Si<sub>4</sub>GeSn<sub>3</sub> (P2), (001) plane strained biaxially by -3% by GFN1-xTB (tight binding) => cell volume per atom 24.0 A^3/atom
rutile magnesium fluoride, [110] axis strained uniaxially by -0.8% by vdW-DF-C09 => cell volume per atom 11.0 A^3/atom; vs experiment: unstrained MgF2 (P42/mnm): volume = 10.88 Å³/atom (diffraction)
PtSn<sub>2</sub>SSe<sub>5</sub>, nanosheet by PBEsol => lattice constant a 3.741 Å, unit cell dimension b 19.32 Å, average nearest-neighbor distance 2.552 Å, thickness between the outermost atoms 3.226 Å, shortest bond length from Pt to its first coordination sphere 2.416 Å, longest Pt bond length in the first coordination shell 2.510 Å
GaIn<sub>3</sub>P<sub>4</sub> (Pmm2) by PBEsol => shear sound speed (polycrystalline) 2.786 km/s, Debye temperature Θ<sub>D</sub> from the average sound velocity 320.5 K
In<sub>2</sub>Co<sub>2</sub>AuNi (P3m1) by PBEsol => cell volume per atom 14.3 A^3/atom
lithium orthotitanate (Cmcm), under +4.5% shear between [001] and [010] by LDA => computed minimum direct energy gap 4.634 eV
Ti<sub>2</sub>SiGe (P2/m), (001) plane strained biaxially by -1.5% by PBE (remark: without LO-TO splitting) => highest phonon wavenumber at q = 0 (without LO–TO splitting) 345 cm-1
ScInGa2S6 (P-3m1) by revTPSS (remark: doubtful: the result may owe much to the strain of another method's geometry) => computed electronic band gap 0.15 eV
sodium chromite (C2/m) by LDA (VWN)+U => net magnetic moment μ 0.00 Bohr magnetons per atom
SnGeTe<sub>2</sub> (R3m), (0001) plane strained biaxially by -2% by PBEsol => relative change in the (0001) interplanar spacing 2.138 %
WTiS2Se2 (P3m1), at 3 GPa by vdW-DF-cx => computed electronic band gap 0.00 eV
Li<sub>6</sub>SiMoO<sub>8</sub> (Pm) by PET-OMAD-S (machine-learned potential) => cell volume per atom 10.5 A^3/atom